First-principles data

ordered Ge0.75Si0.25C (P-6m2, hexagonal) by DFT (LDA) → calculated electronic band gap 1.43 eV
Cu2LuTe4Y (P2/m, monoclinic) by DFT-PBEsol → calculated electronic band gap 0.00 eV
Al4NiPdY2 (Amm2, orthorhombic), on the lattice of Y2PdAuAl4 by DFT-HSE06 → calculated electronic band gap 0.00 eV
MgO3Zn2 (P3m1, trigonal), at 15 GPa by DFT-HSE06 → calculated electronic band gap 3.21 eV; vs measured: MgO3Zn2 (alloy, P63mc): band gap = 3.99 eV (film, optical transmission)